| crystal | space group | system | functional | result | experiment |
|---|---|---|---|---|---|
| SnSe2O6 | Pa-3 | - | r²SCAN | cell length a 8.232 angstrom | a = 8.172 Å (single crystal, single-crystal X-ray diffraction) |
| ordered Ni2Ge0.5Si0.5 | Pmn21 | - | GGA-PBEsol | cell length a 3.741 angstrom; length of lattice vector b 4.996 angstrom; lattice constant c 7.088 angstrom; crystallographic density Dx 8.410 g cm⁻³; mean nearest-neighbour distance 2.324 angstrom; shortest interatomic distance 2.299 angstrom | - |
| Ru2Pt | Immm | substitutional nickel impurity at the ruthenium site (NiRu), substituted fraction x = 1/18 | GGA-PBE | cell length a 2.721 angstrom; length of lattice vector b 3.822 angstrom; lattice constant c 8.254 angstrom; mean dopant–neighbour distance over the 12 closest atoms 2.730 angstrom; change in cell volume per atom -0.601 % | - |
| InGaPAs | P-4m2 | +1.5% biaxial strain in the (001) plane, indexed on the ordered cell | GGA-PBEsol | cell length a 4.130 angstrom; lattice constant c 11.40 angstrom | - |
| MnP-type PtSi | - | substitutional palladium impurity at the platinum site (PdPt), biaxial ε∥ = -2% on (001), 6.25% Pd | GGA-PBEsol | cell length a 5.473 angstrom; length of lattice vector b 3.535 angstrom; lattice constant c 6.036 angstrom; mean dopant–neighbour distance over the 10 closest atoms 2.640 angstrom; change in cell volume per atom 0.036 % | - |
| Cd2Hg3ZnTe6 | P3m1 | - | r²SCAN | cell length a 4.591 angstrom; lattice constant c 22.53 angstrom | - |
| Y2O3 | R-3c | - | GGA-PBE | cell length a 5.805 angstrom; lattice constant c 15.19 angstrom; crystallographic density Dx 5.074 g cm⁻³; mean nearest-neighbour distance 2.245 angstrom; shortest interatomic distance 2.245 angstrom | Y2O3 (cubic, Ia-3): density = 5 g/cm³ |
| CaCdSSe | Pmm2 | - | GGA-PBE | cell length a 4.387 angstrom; length of lattice vector b 4.477 angstrom; lattice constant c 6.215 angstrom | - |
| ordered In0.5Sc0.5N | Pna21 | - | GGA-PBEsol | cell length a 6.107 angstrom; length of lattice vector b 7.039 angstrom; lattice constant c 5.472 angstrom; crystallographic density Dx 5.302 g cm⁻³; mean nearest-neighbour distance 2.104 angstrom; shortest interatomic distance 2.088 angstrom | - |
| RbCOF3 | P21/c | substitutional cesium impurity at the rubidium site (CsRb), substituted fraction x = 1/8 | r²SCAN | cell length a 5.750 angstrom; length of lattice vector b 7.384 angstrom; lattice constant c 8.941 angstrom; mean dopant–neighbour distance over the 15 closest atoms 3.285 angstrom; change in cell volume per atom 2.182 % | - |
| PtTe | R-3m | - | PBE+D3(BJ) | cell length a 3.968 angstrom; lattice constant c 19.64 angstrom; crystallographic density Dx 12.01 g cm⁻³; mean nearest-neighbour distance 2.605 angstrom; average interlayer spacing 6.546 angstrom | a = 3.961, c = 19.815 Å (ZrCl-type rhombohedral, 200 K, hexagonal setting, single crystal x-ray diffraction) |
| NaO | P31m | - | r²SCAN | cell length a 6.143 angstrom; lattice constant c 4.427 angstrom | - |
| Cu2ZnSnS4 | I-42m | P substituting for S, 1 in 16 | GGA-PBEsol | cell length a 5.365 angstrom; lattice constant c 10.82 angstrom; mean dopant–neighbour distance over the 4 closest atoms 2.304 angstrom; change in cell volume per atom 0.130 % | - |
| InSbTe3 | P-1 | - | GGA-PBE | cell length a 4.405 angstrom; length of lattice vector b 8.450 angstrom; lattice constant c 9.275 angstrom | - |
| YNbPd | - | film, in (110) orientation,, with a thickness of about 9 Å | GGA-PBEsol | cell length a 4.566 angstrom; length of lattice vector b 11.51 angstrom; mean nearest-neighbour distance 2.653 angstrom; thickness between the outermost atoms 7.787 angstrom | - |
| MnSe | Fm-3m | - | DFT-LDA | cell length a 5.104 angstrom; crystallographic density Dx 6.689 g cm⁻³; mean nearest-neighbour distance 2.552 angstrom; shortest interatomic distance 2.552 angstrom | MnSe (cubic, Fm-3m): density = 5.59 g/cm³ (288 K) |